DFT results

Q: What does DFT (r2SCAN) give for Li(NH3)Cl in Cmc21?
A: The r2SCAN-calculated gap in the absence of spin-orbit effects is 5.68 eV.

Task: estimate the r²SCAN+U result for CaLaFeTaO6 in Pc.
Answer: average QTAIM charge of Ca 1.61 e, average QTAIM charge of La 2.15 e, average QTAIM charge of Fe 1.48 e, average QTAIM charge of Ta 2.95 e and average QTAIM charge of O -1.37 e

Q: What does DFT (r2SCAN) give for SrPdTl2 in Cmcm?
A: The ε″ (interband, 3 eV) is 11 and the ε″ (interband, 5 eV) is 3.6.

Task: estimate the DFT (r2SCAN) result for HfRhPdZn in I-4m2.
Answer: 5d-projected local density of states at the Fermi level per eV per hafnium atom 0.53, 4d-projected local density of states at the Fermi level per eV per rhodium atom 0.18, 4d-projected local density of states at the Fermi level per eV per palladium atom 0.090 and 3d-projected local density of states at the Fermi level per eV per zinc atom 0.009

Q: What does DFT (r2SCAN) give for Hf10VSb5 in I422?
A: The average QTAIM charge of Hf is 0.92 e, the average QTAIM charge of V is -0.63 e and the average QTAIM charge of Sb is -1.71 e.

Q: What does hybrid DFT (HSE06) give for Ni(SCN)2 (nickel thiocyanate) in C2/m?
A: The theoretical bandgap energy is 2.95 eV.
Experiment gives it a band gap of 2.5 eV (powder, diffuse reflectance).

Q: What does r²SCAN+U give for MnCO3 (manganese carbonate) in P2/c?
A: The Néel point is 26 K, the magnetic transition temperature (MFA) is 34 K, the paramagnetic Curie–Weiss temperature is -28 K, the spin-wave bandwidth is 4.4 meV, the maximum spin-wave velocity is 1.8 km s⁻¹ and the velocity of the slowest spin waves is 0.97 km s⁻¹.
Measurements on MnCO3 (R-3c) find a Néel temperature of 32.2 K and a Curie-Weiss temperature of -64.5 K.

Task: estimate the DFT (r2SCAN) result for Y6SiP2Se3 in C2/m.
Answer: Re εr at 633 nm wavelength 4.8 and imaginary relative permittivity (2nk) at 633 nm 6.3

Q: What does hybrid DFT (HSE06) give for Na2MnHfS4 in P2/m?
A: The theoretical lowest direct bandgap is 1.55 eV and the theoretical energy gap including spin-orbit interaction is 1.52 eV.

Q: What does DFT (r2SCAN) give for UFe3B2 in P6/mmm?
A: The reflectance at a wavelength of 450 nm is 53 %, the reflectance at a wavelength of 550 nm is 54 %, the reflectance at a wavelength of 633 nm is 60 % and the reflectance at a wavelength of 650 nm is 60 %.

Task: estimate the DFT (r2SCAN) result for BaRuTeO6 in P312.
Answer: Néel point 49 K, magnetic transition temperature (MFA) 75 K, paramagnetic Curie–Weiss temperature 67 K, spin-wave bandwidth 29 meV, maximum spin-wave velocity 2.5 km s⁻¹ and velocity of the slowest spin waves 0.85 km s⁻¹

Q: What does r²SCAN+rVV10 give for Ba7InBi2O2 in I4/mmm?
A: The average Bader volume per Ba atom is 29.9 Å^3, the average Bader volume per In atom is 56.9 Å^3, the average Bader volume per Bi atom is 61.7 Å^3 and the average Bader volume per O atom is 17.0 Å^3.

Q: What does DFT (r2SCAN) give for La6MgAl5 in Cmmm?
A: The ε″ (interband, 0.5 eV) is 20, the ε″ (interband, 0.75 eV) is 21, the ε″ (interband, 1 eV) is 35, the ε″ (interband, 1.25 eV) is 47, the ε″ (interband, 1.5 eV) is 39 and the ε″ (interband, 2 eV) is 22.

Q: What does DFT (r2SCAN) give for Pd4Pt7Sb in C2/m?
A: The magnetic moment is 0.00 μB/atom.

Task: estimate the r²SCAN+U result for SrCr3(P2O7)2 in P21/c.
Answer: electron effective mass mn* (density of states) 9.4 m_e, CB effective density of states at 300 K 7.3e+20 cm⁻³, CB1–CB2 separation within the CBM spin channel 0.00 eV, effective hole mass for density of states calculations 20 m_e, Nv at 300 K 2.2e+21 cm⁻³ and VB1–VB2 splitting in the spin channel of the VBM 0.00 eV

Task: estimate the DFT (r2SCAN) result for TlCoRhSe3 in P21/m.
Answer: closest Co–Se contact distance 2.36 Å, closest Rh–Se contact distance 2.47 Å and closest Tl–Se contact distance 3.26 Å

Q: What does DFT (r2SCAN) give for La3Ni2Ga2 in Pbcm?
A: The La 5d electron count per atom (filled states) is 2.3, the band center ε_5d − EF of occupied La states is -1.99 eV, the La 4f electron count per atom (filled states) is 0.2, the band center ε_4f − EF of occupied La states is -1.35 eV, the Ni 3d electron count per atom (filled states) is 8.8 and the band center ε_3d − EF of occupied Ni states is -1.92 eV.

Task: estimate the r²SCAN+rVV10 result for C12H15ClO3 in P21.
Answer: Cl 3p electron count per atom (filled states) 5.1 and occupied Cl 3p band centre relative to the VBM -2.41 eV

Q: What does r²SCAN+U give for Cs5CaNi4F15 in P63/mmc?
A: The paramagnetic Curie–Weiss temperature is 16 K.

Task: estimate the DFT (r2SCAN) result for Ba5Ag3 in P4/ncc.
Answer: magnetization 0.002 T and spin polarization at the Fermi level 0.0 %

Task: estimate the DFT (r2SCAN) result for Y4Ag2InAl in R-3m.
Answer: Y 4d electron count per atom (filled states) 2.0, band center ε_4d − EF of occupied Y states -1.98 eV, Ag 4d electron count per atom (filled states) 9.8, band center ε_4d − EF of occupied Ag states -5.11 eV, In 5s electron count per atom (filled states) 1.2 and band center ε_5s − EF of occupied In states -5.85 eV

Task: estimate the r²SCAN+rVV10 result for Rb3YSb2Se6 in C2/m.
Answer: electric field gradient Vzz at Y 2.26 ×10²¹ V/m², asymmetry parameter of the electric field gradient at Y 0.04, electric field gradient Vzz at Sb -1.16 ×10²¹ V/m², asymmetry parameter of the electric field gradient at Sb 0.01, magnitude of the Sb quadrupole coupling constant 15.2 MHz and max. NQR freq. (Sb) 4.57 MHz

Task: estimate the DFT (r2SCAN) result for Sr2BiO4 in Pbam.
Answer: closest Bi–O contact distance 2.21 Å and closest Sr–O contact distance 2.53 Å

Q: What does r²SCAN+rVV10 give for CsCdAuS2 in Cmme?
A: The Cs 5p electron count per atom (filled states) is 6.0, the occupied Cs 5p band centre relative to the VBM is -8.27 eV, the Cd 4d electron count per atom (filled states) is 10, the occupied Cd 4d band centre relative to the VBM is -7.99 eV, the Au 5d electron count per atom (filled states) is 9.6 and the occupied Au 5d band centre relative to the VBM is -3.05 eV.